HSE03 run on CoF2 [P42/mnm], -1.6% biaxial strain in the (001) plane finished: maximum local spin moment = 2.784 μ_B; vs experimental value: unstrained CoF2 (rutile, P42/mnm): ordered moment 2.57 μB (powder, for Co, neutron diffraction)